Simulation summary

1. orthorhombic RhBaSb2 in Cmcm, No. 63: PBEsol formation energy per atom -0.80 eV/atom
2. tetragonal Hf3GeO8 in I-42m, No. 121, neutral missing oxygen atom: HSE06 vacancy-induced Δμ_tot 0.00 Bohr magnetons
3. rhombohedral manganese bismuth telluride in R-3m, No. 166: rev-vdW-DF2 maximum atomic magnetic moment μ_max 4.21 Bohr magnetons, μ_0M_s 0.00 T, FM stabilisation energy against the most favourable competing order -21 meV per magnetic atom [experiment: ordered moment = 4.04 μB (for Mn, 10 K, neutron powder diffraction)]
4. tetragonal MgKAs in P4/nmm, No. 129: r2SCAN+rVV10 volume per atom 26.2 Å³ per atom
5. trigonal InSiS3 in P-31m, No. 162: r2SCAN volume per atom 22.9 Å³ per atom
6. orthorhombic Sc4O4Se3 in Amm2, No. 38: HSE06 calculated band gap 1.37 eV
7. monoclinic Al7Mg2(3 1 0) in C2/m, No. 12: r2SCAN surface energy σ 0.80 J/m²
8. BGO (BGO): HSE06 with spin-orbit coupling calculated band gap 4.48 eV [experiment: band gap = 4.1 eV (eulytite, 298 K, approximate value)]
9. orthorhombic trinickel boride in Pnma, No. 62: r2SCAN+rVV10 formation energy per atom -0.25 eV/atom [experiment: formation enthalpy = -88.9 kJ/mol, or -0.23 eV/atom (orthorhombic, 298 K)]
10. CrB-type zirconium monosilicide(0 0 1): PBEsol WF 3.63 eV
11. triclinic GaZn3AgS5 in P1, No. 1: r2SCAN volume per atom 20.4 Å³ per atom
12. rhombohedral Mn3Ag4O8 in R32, No. 155: r2SCAN+U volume per atom 11.8 Å³ per atom
13. triclinic SrPt7S8O32 in P-1, No. 2: HSE06 calculated band gap 3.60 eV
14. hexagonal AlNb2TiB8 in P6/mmm, No. 191: r2SCAN volume per atom 8.9 Å³ per atom
15. cubic Fe31Ge in Fm-3m, No. 225: r2SCAN maximum atomic magnetic moment μ_max 2.82 Bohr magnetons, μ_0M_s 2.50 T, Fermi-level spin polarization magnitude 63 %, FM stabilisation energy against the most favourable competing order 80 meV per magnetic atom
16. orthorhombic SnLi2 in Cmcm, No. 63: r2SCAN elastic shear modulus 26 GPa, elastic modulus (E) 63 GPa
17. CaMgBi2 in P4/nmm: r2SCAN+rVV10 magnetic moment per atom 0.00 μB/atom
18. monoclinic barium selenite in P21/m, No. 11: G₀W₀@r2SCAN, before the exciton calculated G0W0 band gap without excitonic effects 6.55 eV
19. Mg4NiO4(OH)2 in R-3m: r2SCAN+U+rVV10 elastic shear modulus 84 GPa, elastic modulus (E) 202 GPa
20. spinel magnesium orthogermanate, calcium substitutional on germanium: the study of a defect (r2SCAN, against HSE06's band edges, with one trapped carrier's self-interaction removed) defect formation energy for a midgap Fermi level, minimized over the allowed atomic chemical potentials 3.99 eV
21. monoclinic Ba(BrO3)2·H2O in C2/c, No. 15: DD-RSH-CAM bandgap calculated with the DD-RSH-CAM functional 8.35 eV
22. monoclinic InZn2PN4 in Pc, No. 7: HSE06 calculated band gap 2.98 eV
23. monoclinic Hg2AgCs2Br8 in C2/m, No. 12: r2SCAN+rVV10 magnetic moment per atom 0.00 μB/atom
24. Ge2Se3 in R-3m: r2SCAN magnetic moment per atom 0.00 μB/atom